At the r2SCANh level, AlCl3 (C2/m) shows a theoretical energy gap of 6.78 eV.
At the r²SCAN level, InN shows a cohesion energy of 3.69 eV per atom. In the lab, it shows a cohesive energy of 3.99 eV per atom (wurtzite).
At the HSE06 level, CeRhAs (Pnma) shows a spin moment of cerium of 0.99 Bohr magnetons.
According to HSE06+D3, rutile GeO2 (P42/mnm) has a stiffness matrix element C33 of 618 GPa, a stiffness matrix element C44 of 165 GPa and a stiffness matrix element C66 of 277 GPa. In experiments on GeO2 (P42/mnm), the C33 is 599.4 GPa (rutile structure, 298 K), the C44 is 161.5 GPa (rutile structure, 298 K) and the C66 is 258.4 GPa (single crystal, ultrasonics).